Calculated properties

CsCl-type TiFe / vdW-DF2 / enthalpy of formation: -0.44 eV atom⁻¹; vs lab value: formation enthalpy = -45 kJ/mol (at 298 K, by solution calorimetry)
wurtzite cadmium sulphide (space group P63mc, No. 186), after r2SCAN+rVV10 structural relaxation / HSE06, changed by as much as spin-orbit coupling changes the semilocal one / computed band gap: 2.22 eV; vs lab value: band gap = 2.42 eV (hexagonal)
strontium lithium nitridoaluminate (LiSrAl3N4) (space group P-1, No. 2) / rVV10 / average volume per atom: 11.8 A^3/atom
sphalerite (zinc sulphide) / HSE06+D3 / elastic constant C33: 110 GPa / elastic constant C44: 49.6 GPa / elastic constant C66: 49.6 GPa; vs lab value: C44 = 46.2 GPa (cubic ZnS structure)
BaFe2Se3 (space group Pnma, No. 62) / optB88-vdW / spin magnetic moment of Fe: 2.37 μB; vs lab value: ordered moment = 2.8 μB (orthorhombic Pnma, powder, for Fe, neutron scattering)
CsNbB2O6 (space group Pmn21, No. 31), r2SCAN-optimized structure / DD-r2SCANH with spin-orbit coupling / computed smallest direct band-gap energy Eg,dir: 6.73 eV
Y3Sc2Al3O12 (space group Ia-3d) / revPBE / average volume per atom: 12.2 A^3/atom; vs lab value: volume = 11.55 Å³/atom (diffraction)
Cd12Ge17B8O58 (space group P-4, No. 81) / GGA-PBE / enthalpy of formation: -1.67 eV atom⁻¹